DFT results

crystal	symmetry	system	measured	method	remark	result
Zn2SnSiN4	I-4	-	-	BLYP	-	effective mass of electrons 0.17 m₀
AgIrCa₂C	P4/mmm, #123	-	-	DFT (PBEsol)	without LO-TO splitting	maximum zone-center phonon frequency (no LO-TO splitting) 817 cm-1
Al₂GaCu₂	P-3m1, #164	-	-	optB88-vdW	-	density of states N(E) averaged over approximately EF ± 0.2 eV 0.326 states/eV per atom
orthorhombic Sb2Se3	Pnma	+2% uniaxial strain along [001]	-	DFT-LDA	-	softest optical mode frequency at q = 0 (negative if unstable) 16.78 cm-1
YBS₃	C2/m, #12	biaxial ε∥ = +2.25%, (001) plane	-	DFT (PBEsol)	without LO-TO splitting	maximum zone-center phonon frequency (no LO-TO splitting) 671 cm-1
Al₃TaTi₂	P2/m, #10	-	-	DFT (PBEsol)	-	a 4.939 Å; lattice constant b 2.803 Å; c 6.916 Å; D_calc 6.205 g/cm³; average nearest-neighbor distance 2.786 Å; conventional unit cell angle β 91.68 degrees
TiAg₂Cs₂S₄	C222, #21	-	-	DFT (PBEsol)	-	ε(0) 10
Au₄Se₄BrCl₃	P1, #1	-	-	HSE06+D3(BJ)	-	modulus of rigidity (Hill average) 11.34 GPa; Young's modulus (Voigt–Reuss–Hill average) 29.61 GPa; highest Γ-point phonon frequency of the simulation cell 360.5 cm-1; excess enthalpy over a mechanical mixture of P-1 AuSeCl and P-1 AuSeBr 0.688 meV atom⁻¹; Hill-averaged Poisson ratio 0.305; vL (polycrystal) 2.416 km/s
TaZr₅	P-62m, #189	constrained to the Ti₅Ta lattice	-	PET-OMat-S (machine-learned potential)	without LO-TO splitting	maximum zone-center phonon frequency (no LO-TO splitting) 263 cm-1
Cs₂GeS₃	C2/m, #12	-	-	r2SCAN meta-GGA	-	volume 35 Å³ per atom
Ni₂CoPt₆Cd₃	C2/m, #12	-	-	GAM	-	heat of formation -0.1 eV per atom
ZnHg₆S₂Se₅	R3m, #160	shear strain of +2.25% between the [0001] and [1-100] directions	-	r2SCAN meta-GGA	without LO-TO splitting	maximum zone-center phonon frequency (no LO-TO splitting) 259 cm-1
HgZn5Se2Te4	P3m1	-	-	DFT (PBEsol)	doubtful: the gap is so narrow that the bands may be inverted	effective mass of electrons 0.05 m₀
CuSc2ZrO	P4/mmm	-	-	MS2	-	volume 16 Å³ per atom
Ga₃InN₄	Amm2, #38	+2% (001) biaxial strain, out-of-plane dimension fixed	In0.25Ga0.75N (alloy, wurtzite, P63mc): band gap 2.71 eV (film, spectroscopic ellipsometry)	HSE06 hybrid DFT	-	calculated bandgap 1.8 eV
Zn₂LiNaK₂O₄	Cm, #8	-	-	HSE06 hybrid DFT	-	calculated minimum direct energy gap 3.327 eV